{"formula": "Ag2Ti3B4", "sg": "P-3m1", "case": "(0001) slab", "xc": "DFT (r2SCAN)", "non-dissociative H2O adsorption energy with the r2SCAN functional [eV]": -0.28}
{"formula": "AlScTh", "sg": "P4mm", "xc": "DFT (r2SCAN)", "rigidity modulus [GPa]": 41, "Young modulus [GPa]": 102}
{"formula": "InSc4N3", "sg": "P63/mmc", "xc": "hybrid DFT (HSE06)", "calculated band gap [eV]": 0.00}
{"formula": "Bi2OF4", "sg": "Cmcm", "case": "(0 1 0) slab", "xc": "band alignment in G0W0 (on r²SCAN's bands)", "remark": "the crystal distorts in a learned potential", "G₀W₀ ionisation potential (IP) [eV]": 9.28, "electron affinity χ of the lowest-energy surface from G_0W_0 [eV]": 5.07}
{"formula": "Zn2Fe2Cr23Mo3", "sg": "Amm2", "xc": "DFT (PBEsol)", "remark": "the magnetic order is undecided", "maximum local moment m_max [μ_B]": 1.53, "net magnetization [T]": 0.12, "Fermi-level spin polarization magnitude [%]": 3}
{"formula": "SnInNi", "sg": "F-43m", "xc": "DFT (r2SCAN)", "enthalpy of formation [eV atom⁻¹]": -0.20}
{"formula": "PdIr5RhMn5Cr", "sg": "I4mm", "xc": "DFT (r2SCAN)", "rigidity modulus [GPa]": 129, "Young modulus [GPa]": 322}
{"formula": "BiNaO3", "sg": "Fddd", "case": "spin-restricted", "xc": "r²SCAN+rVV10", "volume [Å3/atom]": 14.6, "observed": "BiNaO3 (R-3): volume 14.30 Å³/atom (diffraction)"}
{"formula": "NdLa3Si4O5N6", "sg": "P213", "xc": "DFT (r2SCAN)", "remark": "4f levels left out", "calculated direct gap Eg^dir [eV]": 3.90}
{"formula": "ordered RhIn0.5Ga0.5", "sg": "Fm-3m", "case": "(1 1 0) slab", "xc": "r²SCAN+rVV10", "E_vac − EF [eV]": 4.83}
{"formula": "SrNi3In2", "sg": "P6/mmm", "case": "(10-10) surface, no spin", "xc": "DFT (r2SCAN)", "surface formation energy [J/m2]": 1.15}
{"formula": "MoSiO5", "sg": "P2/c", "xc": "r²SCAN+U+rVV10", "calculated band gap [eV]": 2.74}
{"formula": "GdBa35Ge15SiO4", "sg": "Pm", "xc": "DFT (r2SCAN)", "volume [Å3/atom]": 35.9}
{"formula": "Sc2S3", "sg": "Fddd", "xc": "r²SCAN+rVV10", "calculated direct gap Eg^dir [eV]": 1.33, "observed": "band gap 2.78 eV"}
{"formula": "HgZn2Te3", "sg": "Cc", "xc": "r²SCAN+rVV10", "mass per unit volume [g/cm³]": 6.57, "formation energy ΔEcp relative to the most competing phases [meV atom⁻¹]": 4, "E_coh per atom [eV atom⁻¹]": 2.34}
{"formula": "Ta2TlKTe2O12", "sg": "Imm2", "case": "(0 1 3) slab", "xc": "DFT (r2SCAN)", "remark": "may be polar", "surface formation energy [J/m2]": 1.05}
{"formula": "CrTiN2", "sg": "R-3m", "xc": "DFT (r2SCAN)", "enthalpy of formation [eV atom⁻¹]": -1.37}
{"formula": "V4Ga2O9", "sg": "P-3c1", "xc": "HSE06 (on a learned potential's structures, which DFT didn't relax again where its forces were small, with any size correction from that potential's own relaxations, and in HSE06's lattice)", "HSE06-calculated migration energy Em of H_i along the easiest route [eV]": 0.71}
{"formula": "Al39Ti19Sc2", "sg": "Pmmm", "xc": "DFT (r2SCAN)", "enthalpy of formation [eV atom⁻¹]": -0.45}
{"formula": "Cu2AgO4", "sg": "P21/c", "xc": "DFT (r2SCAN)", "enthalpy of formation [eV atom⁻¹]": -0.43}
{"formula": "RhRuLa2Ge2", "sg": "P-4m2", "xc": "DFT (PBEsol)", "calculated band gap [eV]": 0.00}
{"formula": "D019 AlZr3", "case": "(0001) slab", "xc": "DFT (r2SCAN)", "E_vac − EF [eV]": 4.03}
{"formula": "La4Ni3IrAl4", "sg": "Pm", "case": "(10-1) surface", "xc": "DFT (r2SCAN)", "remark": "on the second side of (10−1), next to La and Ni", "r2SCAN dissociative adsorption energy of CH4 (adjacent fragments) [eV]": -0.62}
{"formula": "D03 Fe3Si", "xc": "DFT (r2SCAN)", "bulk modulus [GPa]": 176}